Calculated properties

Q: What does GGA-PBEsol give for LaRuSi (space group P63/mmc)?
A: The DOS near E_F (about ±0.2 eV) is 0.712 states/eV per atom, the isotropically averaged Drude plasma energy is 4.234 eV, the Drude plasma frequency for light polarized in the basal plane is 4.335 eV, the Drude ħω_p (c-axis component) is 4.024 eV, the (ρλ)_avg over directions is 14.54 10⁻¹⁶ Ω m² and the basal-plane ρλ is 14.61 10⁻¹⁶ Ω m².

Task: estimate the GGA-PBEsol result for tetragonal VLaBN (space group P4/nmm).
Answer: min. optical phonon freq. at Γ (imag. as negative) 98.81 cm-1

Q: What does GGA-PBE give for tetragonal Ru3TaNb2 (space group P4/mmm) (remark: doubtful: it includes the strain energy of another functional's geometry)?
A: The enthalpy of formation is -0.2 eV per atom.

Task: estimate the GGA-PBEsol result for tetragonal ordered AlAs0.5Sb0.5 (space group P-4m2) (+1.5% equibiaxial strain in (001)).
Answer: orientationally averaged effective hole mass (harmonic average) 0.171 m_0, polycrystalline shear modulus in the Voigt-Reuss-Hill approximation 33.23 GPa, VRH Young's modulus 83.65 GPa, elastic stiffness constant C11 107.0 GPa and elastic stiffness constant C12 24.15 GPa

Q: What does PBEsol+D3(BJ) give for zinc-blende BP (+1.2% equibiaxial strain in (001))?
A: The electron band mass is 0.31 m_0.
In the lab, unstrained BP (zincblende, F-43m) shows an electron mass of 0.67 m_e (300 K).

Task: estimate the GGA-PBEsol result for tetragonal B2AlPSb2 (space group I-4m2).
Answer: mass per unit volume 4.805 g cm⁻³, avg. NN distance r_NN 2.231 Å, unit-cell parameter a 3.667 Å, c 16.61 Å and average distance from the B site to its 4 nearest neighbors 2.179 Å

Q: What does revPBE give for cubic Ti4C3N (space group Pm-3m)?
A: The DOS near E_F (about ±0.4 eV) is 0.227 states/eV per atom.

Q: What does GGA-PBEsol give for rhombohedral CaCN2 (space group R-3m)?
A: The elastic stiffness constant C33 is 212.8 GPa, the elastic stiffness constant C44 is 6.92 GPa and the VRH Poisson's ratio is 0.378.

Q: What does WC give for TiCoBi (space group F-43m)?
A: The orientationally averaged effective hole mass (harmonic average) is 0.664 m_0.

Task: estimate the DFT-LDA result for trigonal Ta2W (space group P-3m1).
Answer: mean atomic volume 16 Å³ per atom

Task: estimate the GGA-PBEsol result for tetragonal Si2GeC (space group P-4m2) (remark: doubtful: the cell and its end members may not have kept one structure).
Answer: ΔH_mix relative to SiC (F-43m) and SiGe (F-43m) 411.3 meV per atom

Task: estimate the GGA-PBE result for cubic LaB6 (space group Pm-3m) (-0.8% equibiaxial strain in (001)).
Answer: DOS near E_F (about ±0.2 eV) 0.131 states/eV per atom, strain energy E_s 2.140 meV per atom and average in-plane stress (tensile positive) -4.095 GPa

Task: estimate the r²SCAN result for tetragonal WNbGe4 (space group P4/mmm).
Answer: product of resistivity and electron mean free path along the c direction 43.97 10⁻¹⁶ Ω m²

Q: What does GGA-PBEsol give for vacancy-ordered double perovskite Cs2TeI6 (1.5 GPa)?
A: The theoretical lowest direct band-gap energy E_dir is 1.359 eV.

Q: What does GGA-PBEsol give for trigonal ordered In0.5Ga0.5N (space group P3m1) (-3% equibiaxial strain in (0001))?
A: The relative change in the (0001) interplanar spacing is 1.800 %.

Q: What does GGA-PBEsol give for hexagonal SnAuLa (space group P63mc)?
A: The enthalpy of formation is -0.9 eV per atom.

Q: What does PET-OMAD-S (machine-learned potential) give for Mg8Sn3Si (space group Pm-3m)?
A: The polycrystalline shear modulus in the Voigt-Reuss-Hill approximation is 26.36 GPa, the VRH Young's modulus is 65.06 GPa, the frequency of the highest optical mode at Γ in the computed cell is 280.9 cm-1, the ΔH_mix relative to Mg2Si (Fm-3m) and Mg2Sn (Fm-3m) is 11.22 meV per atom, the VRH Poisson's ratio is 0.234 and the v_L (polycrystal) is 4.807 km/s.

Task: estimate the DFT-LDA result for hexagonal Nb2ZrC (space group P63/mmc).
Answer: mean atomic volume 16 Å³ per atom

Task: estimate the GGA-PBEsol result for LaPb3 (space group Pm-3m).
Answer: enthalpy of formation -0.5 eV per atom
Experiment gives LaPb3 (Pm-3m) a formation enthalpy of -229.3 kJ/mol (300 K, direct isoperibol calorimetry).

Task: estimate the GGA-PBEsol result for tetragonal AlB2As3 (space group I-4m2).
Answer: theoretical energy gap 0.5 eV

Task: estimate the GGA-PBEsol result for hexagonal VB2 (15 GPa).
Answer: mean atomic volume 7 Å³ per atom
In the lab, VB2 (P6/mmm) at ambient pressure shows a volume of 7.82 Å³/atom (diffraction).

Task: estimate the r²SCAN result for beta-Li3Sb (uniaxial strain ∥ [111]: +0.5%).
Answer: strain energy E_s 0.073 meV per atom and uniaxial stress (tension positive) 0.564 GPa

Task: estimate the r²SCAN result for Pd (space group Fm-3m) (-2% biaxial strain in the (001) plane).
Answer: basal-plane ρλ 4.136 10⁻¹⁶ Ω m², product of resistivity and electron mean free path along the c direction 4.239 10⁻¹⁶ Ω m², strain energy E_s 4.977 meV per atom and average in-plane stress (tensile positive) -2.769 GPa

Task: estimate the r²SCAN result for CsCl-type AuY.
Answer: DOS near E_F (about ±0.2 eV) 0.524 states/eV per atom and mean Fermi speed 6.925 10⁵ m/s